When Rh2Ga9 (Pc) is measured, the volume is 16.40 Å³/atom (diffraction). When Rh2Ga9 [Pc] is calculated with r2SCAN, the mean atomic volume is 16.3 A^3/atom.

When monoclinic As2AuSn [C2/m] is calculated with r2SCAN, the mean atomic volume is 22.5 A^3/atom.

When triclinic C24H22Cl2CoN6O2 [P-1] is calculated with r²SCAN+rVV10, the mean atomic volume is 10.1 A^3/atom.

We ran r2SCAN on Ni2BeSi2 [P-3m1] and found that its mean atomic volume is 11.2 A^3/atom.

We ran r2SCAN on KSr2TaO5 [Immm] and found that its mean atomic volume is 15.8 A^3/atom.

When hexagonal BaMnO9Si3 [P-6c2] is calculated with r²SCAN+U, the mean atomic volume is 12.9 A^3/atom.

We ran r2SCAN on rhombohedral Ce3Li4Se8Y [R-3m] and found that its mean atomic volume is 24.9 A^3/atom.

When orthorhombic Ge3Pd2Sr2 [Cmcm] is calculated with r2SCAN, the mean atomic volume is 21.5 A^3/atom.

When monoclinic ordered Ag2Te0.5Se0.5 [C2/c] is calculated with r2SCAN, the mean atomic volume is 22.2 A^3/atom.

When tetragonal AlPd12Zr3 [P4/mmm] is calculated with r2SCAN, the mean atomic volume is 15.6 A^3/atom.

We ran r2SCAN on SmRh4B4 [P42/nmc] and found that its mean atomic volume is 11.8 A^3/atom.

We ran r2SCAN on orthorhombic AlIn2Ni6Sn3 [Pmm2] and found that its mean atomic volume is 16.4 A^3/atom.

When triclinic C20H40CuN6O8 [P-1] is calculated with r²SCAN+rVV10, the mean atomic volume is 8.1 A^3/atom.

When monoclinic Sc2Te6Tl2U [C2/m] is calculated with r²SCAN+rVV10, the mean atomic volume is 34.5 A^3/atom.

We ran r²SCAN+rVV10 on triclinic C30H38O6 [P-1] and found that its mean atomic volume is 8.6 A^3/atom.

When rhombohedral Ba2IrLa [R3m] is calculated with r2SCAN, the mean atomic volume is 45.1 A^3/atom.

When monoclinic Mo3TiV6 [P21/m] is calculated with r2SCAN, the mean atomic volume is 14.3 A^3/atom.

When orthorhombic Bi2Cs2GaLi [Ibam] is calculated with r²SCAN+rVV10, the mean atomic volume is 36.2 A^3/atom.

We ran r²SCAN+rVV10 on orthorhombic Br5LiPbRb2 [Cmc21] and found that its mean atomic volume is 33.2 A^3/atom.

We ran r2SCAN on orthorhombic Ga3Nb12Ni [Pmmm] and found that its mean atomic volume is 17.0 A^3/atom.

We ran r²SCAN+rVV10 on triclinic Li2C2N8·2H2O [P-1] and found that its mean atomic volume is 9.8 A^3/atom.

When monoclinic Cm4BCl5 [C2/m] is calculated with r²SCAN+rVV10, the mean atomic volume is 25.7 A^3/atom.

Measurements on GeSr2 (Pnma) find a volume of 33.67 Å³/atom (diffraction). We ran r2SCAN on hexagonal GeSr2 [P63/mmc] and found that its mean atomic volume is 32.1 A^3/atom.

When cubic Cs2I6MgSr [Fm-3m] is calculated with r²SCAN+rVV10, the mean atomic volume is 44.7 A^3/atom.

We ran r2SCAN on tetragonal BBe3Co4 [P4/mmm] and found that its mean atomic volume is 8.2 A^3/atom.

We ran r2SCAN on Pd4P [I41/a] and found that its mean atomic volume is 14.8 A^3/atom.

When LaRh3Bi [Imma] is calculated with r2SCAN, the mean atomic volume is 20.0 A^3/atom.

When Pd3PtSi2 [Pmc21] is calculated with r2SCAN, the mean atomic volume is 14.3 A^3/atom.

We ran r²SCAN+rVV10 on monoclinic Li2Rb2Se4Th [C2/m] and found that its mean atomic volume is 28.1 A^3/atom.

We ran r2SCAN on tetragonal B4Nb5Ru10Zn [P4/m] and found that its mean atomic volume is 13.0 A^3/atom.

We ran r²SCAN+rVV10 on orthorhombic BaRb2Sb2Sn [Pmc21] and found that its mean atomic volume is 39.4 A^3/atom.

When monoclinic Ba5Ge2N6 [C2/c] is calculated with r2SCAN, the mean atomic volume is 20.2 A^3/atom.